Computed values

InPt6Pd2 in Imm2, (100) in-plane biaxial strain of +0.75%
functional: hybrid DFT (HSE06)
theoretical band gap: 0.00 eV

Pb3CdSnTe5 in R3m, -0.8% biaxial strain in the (0001) plane
functional: DFT (PBEsol)
V/N: 31.4 Å³/atom

C20H8S2 in P21/c, at 1.5 gigapascals
functional: r²SCAN+D3(BJ)
frequency of the lowest Γ-point optical mode (negative values denote imaginary frequencies): 47.36 cm^-1

hexagonal close-packed nickel
functional: DFT (PBEsol)
electronic DOS in a window of about ±0.2 eV centered on the Fermi energy: 1.965 states/eV per atom
average electron speed at the Fermi level: 2.201 10⁵ m/s
electron spin polarization in an energy window around EF: -83.28 %
largest local spin magnetic moment μ_spin: 0.704 μB
lab value: Ni (fcc, Fm-3m): ordered moment 0.6 μB (for Ni, 0 K, neutron diffraction)

diarsenic trioxide in P-421c
functional: DFT (r2SCAN)
θD^el: 215.1 K
lab value: As2O3 (phase not stated): Debye temperature 140 K (measured at about half the Debye temperature)

MnAg5 in Amm2
functional: hybrid DFT (HSE06)
remark: not the ground state
theoretical band gap: 0.00 eV

CdSb2O6 in P-31m
functional: DFT (PBEsol)
frequency of the lowest Γ-point optical mode (negative values denote imaginary frequencies): 111.9 cm^-1
average high-frequency dielectric constant: 4.259
orientationally averaged refractive index in the long-wavelength limit: 2.064

AlAuS2 in I-42d
functional: vdW-DF3-opt1
heat of formation: -0.70 eV per atom

Cu5AgRu2 in P3m1, uniaxial strain ε = -3% along [0001]
functional: DFT (PBEsol)
optical reflectivity at a wavelength of 589 nm: 66.31 %
RI at 589 nm: 2.478
imaginary part of the refractive index at 589 nm: 4.162
RI at 193 nm: 1.118
imaginary part of the refractive index at 193 nm: 1.863

NiAs-type titanium(II) telluride, at 4.5 gigapascals
functional: DFT (r2SCAN)
relative change in volume ΔV/V0: -4.607 %

CrLiS2 in P-3m1
functional: PBEsol+SOC
remark: not the ground state
largest local spin magnetic moment μ_spin: 2.847 μB
largest single-atom μ_orb (magnitude): 0.019 μB
lab value: ordered moment 2.26 μB (powder, for Cr, neutron diffraction)

C22H8S6 in P-1, at 1 gigapascals
functional: rVV10
frequency of the lowest Γ-point optical mode (negative values denote imaginary frequencies): 36.30 cm^-1

C4H5BrN2O in P-1, (001) in-plane biaxial strain of -2%
functional: PET-MAD-S 1.6+D3(BJ) (machine-learned potential)
V/N: 10.6 Å³/atom
lab value: unstrained C4H5BrN2O (P-1): volume 11.53 Å³/atom (293 K, diffraction)

C6Cl4BrNO in P21
functional: rVV10
V/N: 17.3 Å³/atom

ScNi4Zn in F-43m, +0.75% biaxial strain in the (001) plane
functional: HISS
V/N: 12.5 Å³/atom

SrPb4Te5 in R-3m, (0001) in-plane biaxial strain of +0.8%
functional: hybrid DFT (HSE06)
theoretical band gap: 1.47 eV

epsilon-InAu3, (001) in-plane biaxial strain of +0.75%
functional: DFT (r2SCAN)
theoretical band gap: 0.00 eV

Nb3TiSi2Sn2 in P-6m2
functional: hybrid DFT (HSE06)
theoretical band gap: 0.00 eV

Ca2MgSi2Se7 in P-421m
functional: SCAN
median photon energy of the optical transitions: 6.106 eV

Ta4Pd4AgAu3 in C2
functional: WC
remark: doubtful: it includes the strain energy of another functional's geometry
heat of formation: -0.27 eV per atom

VNi3 in P63/mmc
functional: DFT (LDA)
frequency of the lowest Γ-point optical mode (negative values denote imaginary frequencies): 152.5 cm^-1

Be2BO3H in R-3c, (0001) in-plane biaxial strain of +3%
functional: DFT (LDA)
hole effective mass (harmonic mean over directions): 1.465 m_0

In2MgSiTeSe3 in Cm
functional: PET-OMat-S (machine-learned potential)
V/N: 29.4 Å³/atom

B2 AlPd in Pm-3m, +1.6% (001) biaxial strain, out-of-plane dimension fixed
functional: DFT (LDA)
electronic DOS in a window of about ±0.2 eV centered on the Fermi energy: 0.317 states/eV per atom
average electron speed at the Fermi level: 10.47 10⁵ m/s
strain-induced change in total energy: 7.685 meV/atom
mean in-plane stress (negative in compression): 5.504 GPa

MoLa2O6 in I-42m
functional: PET-OMat-S (machine-learned potential)
V/N: 16.8 Å³/atom
lab value: volume 14.85 Å³/atom (diffraction)

AlRb2F6 in P-3m1, at 15 gigapascals
functional: DFT (PBEsol)
c33: 134.8 GPa
c44: 18.85 GPa
Poisson's ratio (Voigt–Reuss–Hill average): 0.394
longitudinal wave velocity of the polycrystalline aggregate: 5.248 km s⁻¹
transverse acoustic velocity vT in polycrystalline form: 2.194 km s⁻¹
θD^el: 323.8 K

InPt4Fe3 in Pmmm
functional: DFT (LDA)
V/N: 14.0 Å³/atom

Co3RuGeSi3 in R3
functional: DFT (LDA)
remark: doubtful: the smearing may have much effect on the result
electronic DOS in a window of about ±0.2 eV centered on the Fermi energy: 0.787 states/eV per atom
largest local spin magnetic moment μ_spin: 0.000 μB

ScLuH2Br4 in P-6
functional: r²SCAN+D3(BJ)
hole effective mass (harmonic mean over directions): 1.367 m_0
total-energy difference E − E(ordered P-6m2): -1.726 meV/atom

AlAu3SbP in P21/m
functional: DFT (r2SCAN)
electronic DOS in a window of about ±0.4 eV centered on the Fermi energy: 0.326 states/eV per atom

ordered As2S1.5Te1.5, 2D form, in-plane εxx = εyy = -1.5%
functional: HSE06@PBE
theoretical band gap: 1.16 eV

Hf3NbCN3 in Amm2, -1% biaxial strain in the (001) plane
functional: MS-PBEl
electronic DOS in a window of about ±0.2 eV centered on the Fermi energy: 0.284 states/eV per atom